First-principles data

| Formula | Symmetry | Method | Remark | Formation enthalpy [eV/atom] | experimental value |
|---|---|---|---|---|---|
| Cs3RbAg2PAs | Pm, no. 6 | r2SCAN meta-GGA | - | -0.45 | - |
| AlBSb2 | I-42d, no. 122 | DFT (PBEsol) | - | 0.40 | - |
| AgBi2O3F | P21/m | r2SCAN+D4 | - | -1.32 | - |
| AuAl | I4/mcm, no. 140 | PET-MAD-S 1.6 (machine-learned potential) | - | -0.29 | AuAl (phase not stated): formation enthalpy -18.5 kcal/mol (298 K) |
| Co5Pt3Ni6 | P3m1 | PET-OMat-S (machine-learned potential) | - | 0.04 | - |
| Ba2SrIrO6 | C2/m, no. 12 | DFT-LDA | doubtful: it includes the strain energy of another functional's geometry | -2.56 | - |
| Ti2Ga | Cmcm, no. 63 | r2SCAN meta-GGA | - | -0.40 | Ti2Ga (P63/mmc): formation enthalpy -117 kJ/mol (powder, 298 K, direct synthesis calorimetry) |
| 2H-YCuO2 | P63/mmc | HSE06 hybrid DFT | - | -2.54 | - |
| LiI | Fm-3m | r2SCAN+rVV10 | - | -1.57 | formation enthalpy -270.08 kJ/mol (single crystal, 298.15 K, solution calorimetry) |
| TaW2Mo | Fm-3m, no. 225 | r2SCAN+SOC | - | -0.07 | - |
| Hf3Pt2PdZnIn2 | Amm2, no. 38 | OFR2 | doubtful: it includes the strain energy of another functional's geometry | -0.77 | - |
| V5RhPt4 | P4/mmm, no. 123 | PET-OMAD-S (machine-learned potential) | - | -0.54 | - |